Simulation summary

Q: What does DFT-PBEsol give for tetragonal SnGaMg6 (space group P4/mmm)?
A: The density of states within about 0.2 eV of the Fermi level is 0.435 states/eV per atom.

Task: estimate the optB88-vdW result for SiSe2 (space group Cc).
Answer: volume 27.5 Å³ per atom
In experiments on SiSe2 (Ibam), the volume is 28.25 Å³/atom (diffraction).

Q: What does DFT (r2SCAN) give for monoclinic Sn4Te4SeS (space group P2/m) (remark: doubtful: it includes the strain energy of another functional's geometry)?
A: The formation energy is -0.26 eV per atom.

Q: What does v2-sregTM give for rhombohedral In2NP (space group R3m)?
A: The density of states within about 0.2 eV of the Fermi level is 0.113 states/eV per atom.

Task: estimate the PET-OMAD-S+D3(BJ) (machine-learned potential) result for orthorhombic SrB2Te4 (space group Cccm) (remark: without LO-TO splitting).
Answer: highest zone-center phonon frequency 646 cm⁻¹

Q: What does DFT (r2SCAN) give for tetragonal GaPt2Sr2Ge (space group P4mm)?
A: The volume is 24.1 Å³ per atom.

Task: estimate the PET-MAD-S 1.6 (machine-learned potential) result for CdLa3O (space group Pm-3m) (+1% uniaxial strain along [110]) (remark: without LO-TO splitting).
Answer: highest zone-center phonon frequency 321 cm⁻¹

Task: estimate the PET-MAD-S 1.6 (machine-learned potential) result for rhombohedral Mg2Be2Se3Te (space group R3m) (remark: without LO-TO splitting).
Answer: highest zone-center phonon frequency 552 cm⁻¹

Q: What does HSE12 give for PdAuIn2 (space group P4/mmm) (at 10 GPa)?
A: The volume is 17.3 Å³ per atom.

Q: What does DFT (r2SCAN) give for trigonal RuSrTeO6 (space group P312) (remark: without LO-TO splitting)?
A: The highest zone-center phonon frequency is 672 cm⁻¹.

Q: What does HISS give for Co2PtNiSi2 (space group P-4m2)?
A: The calculated band gap is 0.00 eV.

Q: What does SCAN give for monoclinic Li4RbCsCl6 (space group C2/m)?
A: The hole mass (harmonic mean over directions) is 1.214 m_e.